DFT results

According to GGA-PBE, ThRhAs (Pnma, #62) has an E_form of -1.18 eV/atom.
According to HSE, potassium dawsonite (KAl(CO3)(OH)2) has an E_form of -1.93 eV/atom.
According to r²SCAN, LiRhIrAs (P4/nmm, #129) has an E_form of -0.41 eV/atom.
When SiO2 (P41212) is measured, the formation enthalpy is -908.3 kJ/mol, or -3.138 eV/atom (298 K). At the r²SCAN level, alpha-cristobalite silica shows an E_form of -3.02 eV/atom.
At the r2SCAN+rVV10 level, RhGeAs (Pmn21, #31) shows an E_form of -0.44 eV/atom.
According to GGA-PBE, CrAu3 (Pm-3m, #221) has an E_form of 0.06 eV/atom.
At the r²SCAN level, TlTaF6 (P312) shows an E_form of -3.18 eV/atom.
According to GGA-PBE, CsTaB2O6 (Pmn21, #31) has an E_form of -2.59 eV/atom.